First-principles data

When AlGa$_5$Ni$_2$Ru$_4$ (#107) is calculated with PET-OMat-S (machine-learned potential), the enthalpy of formation is -0.37 eV/atom.
We ran HSE06 on MnNi$_4$ (#87) (remark: doubtful: it relaxed to a cell whose proportions differ from the given one's by over 8%) and found that its atomic volume is 11.9 A^3/atom.
We ran HSE06 on thallium phosphide (#87) (at 1 gigapascals) and found that its electronic DOS in a window of about ±0.2 eV centered on the Fermi energy is 0.276 states/eV per atom.
When BaGePd$_2$ (#166) is calculated with LDA, the electronic DOS in a window of about ±0.2 eV centered on the Fermi energy is 0.591 states/eV per atom.
When Be$_2$Cd$_2$HgTe$_5$ (#160) is calculated with PET-OMat-S+D3(BJ) (machine-learned potential), the Hill-averaged shear modulus G$_H$ is 15.65 GPa, the aggregate Young's modulus Y (VRH) is 42.05 GPa, the C11 is 63.71 GPa, the C12 is 29.16 GPa, the C13 is 32.76 GPa and the C33 is 93.88 GPa.
We ran HSE06 on Al$_2$Au$_2$MgSr (#164) and found that its bulk elastic modulus is 65 GPa.
We ran SevenNet-l3i5 (machine-learned potential) on Ir$_2$RhTa (#123) and found that its Hill-averaged shear modulus G$_H$ is 91.61 GPa, its aggregate Young's modulus Y (VRH) is 250.0 GPa, its C11 is 415.8 GPa, its C12 is 242.7 GPa, its C13 is 260.2 GPa and its C33 is 405.6 GPa.
We ran PBEsol on Cu$_3$S$_4$Zr (#215) (same cell size and shape as TiCu$_3$S$_4$) and found that its intrinsic resistivity at 300 K is 78.2 μΩ·cm.
When CuDyP$_2$ (#119) is calculated with r2SCAN, the electronic DOS in a window of about ±0.2 eV centered on the Fermi energy is 0.536 states/eV per atom, the avg. Fermi velocity v$_F$ is 2.193 10⁵ m/s, the spin polarisation in the vicinity of the Fermi level is -62.22 % and the largest on-site spin moment is 4.609 μB.
When Mo$_2$Ti$_2$Zr (#166) is calculated with MACE-MPA-0 (machine-learned potential), the enthalpy of formation is -0.06 eV/atom.
When TiNi2 (Cmcm) is calculated with MACE-MPA-0 (machine-learned potential), the bulk elastic modulus is 156 GPa.
When MgTiZn$_2$ (#225) is calculated with r2SCAN, the mean free path of electrons at 300 K is 9.732 nm.
When WSi3C4 (Amm2) (-4.5% biaxial strain in the (001) plane) is calculated with LDA, the electronic DOS in a window of about ±0.2 eV centered on the Fermi energy is 0.224 states/eV per atom.
We ran DD-r2SCANH on BrF$_2$K$_3$ (#71) (+4.5% [100] uniaxial strain, lateral dimensions fixed) and found that its calculated minimum direct energy gap is 8.354 eV.
We ran rVV10 on TiSSe (P-3m1) and found that its lowest optical phonon frequency at Γ (imaginary shown as negative) is 30.21 1/cm.
We ran HSE06 on Ba$_2$Ga$_4$Se$_7$Te (#6) and found that its calculated energy gap is 2.44 eV.
We ran PBEsol on VPd2Au (P4/mmm) and found that its lowest optical phonon frequency at Γ (imaginary shown as negative) is 77.40 1/cm.
We ran HSE06 on AlBr$_6$Cs$_2$Na (#225) (remark: doubtful: it includes the strain energy of another functional's geometry) and found that its enthalpy of formation is -1.68 eV/atom.
When Hf$_3$Zn (#123) is calculated with r2SCAN, the enthalpy of formation is -0.12 eV/atom.
When Ba$_2$CrO$_6$Sb (#12) (same cell size and shape as Sr$_2$CrSbO$_6$) is calculated with PBEsol (remark: without LO-TO splitting), the highest phonon wavenumber at q = 0 (without LO–TO splitting) is 807 1/cm.
When O$_8$Sr$_6$Zr (#225) (+4.5% [111] uniaxial strain, lateral dimensions fixed) is calculated with LDA, the calculated minimum direct energy gap is 3.355 eV.
We ran r2SCAN+rVV10 on CrCu$_2$S$_4$ (#111) (biaxially strained by +1% in the (001) plane) and found that its elastic strain energy is 1.598 meV atom⁻¹ and its average of the two in-plane principal stresses (tension taken as positive) is 1.275 GPa.
As measured, unstrained Bi2O2Se (I4/mmm) has a = 3.891, c = 12.213 Å (diffraction). We ran HSE06 on Bi2O2Se (I4/mmm) (+3% biaxial strain in the (100) plane) and found that its lattice parameter c is 12.61 angstrom, its ρ$_{calc}$ is 9.186 g/cm^3, its mean NN distance is 2.507 angstrom, its shortest O–X distance (X in the first shell) is 2.298 angstrom, its longest O bond length in the first coordination shell is 2.347 angstrom and its lattice strain Δd/d$_0$ of the (100) planes is -1.986 %.
When BeCu$_2$S$_4$Si (#121) is calculated with HSE06, the calculated energy gap is 2.73 eV.
When ordered Sc$_{0.5}$Al$_{0.5}$N (#160) (biaxially strained by +3% in the (0001) plane) is calculated with PBEsol, the atomic volume is 12.9 A^3/atom.
We ran PET-OMAD-S (machine-learned potential) on AgAl$_2$Zr (#123) and found that its Hill-averaged shear modulus G$_H$ is 53.17 GPa, its aggregate Young's modulus Y (VRH) is 136.5 GPa, its C11 is 154.6 GPa, its C12 is 79.75 GPa, its C13 is 84.19 GPa and its C33 is 139.7 GPa.
We ran r2SCAN-L on AuIn$_2$Pd (#164) (biaxially strained by +3% in the (0001) plane) and found that its atomic volume is 22.8 A^3/atom.
We ran HSE06 on HfTi$_2$Zn$_3$ (#164) and found that its calculated energy gap is 0.00 eV.
When rock-salt cadmium sulfide (+0.5% uniaxial deformation along [111]) is calculated with PBEsol, the elastic strain energy is 0.133 meV atom⁻¹ and the tension-positive uniaxial stress is 0.452 GPa.
When GePb$_4$Se$_2$Te$_3$ (#160) is calculated with PET-OMat-S (machine-learned potential), the enthalpy of formation is -0.40 eV/atom.
We ran PBEsol on FeMn$_2$Rh$_3$Zr$_6$ (#65) (remark: doubtful: it relaxed to a cell whose proportions differ from the given one's by over 8%) and found that its enthalpy of formation is -0.50 eV/atom.
We ran r2SCAN on CsS (#187) (remark: without LO-TO splitting) and found that its highest phonon wavenumber at q = 0 (without LO–TO splitting) is 456 1/cm.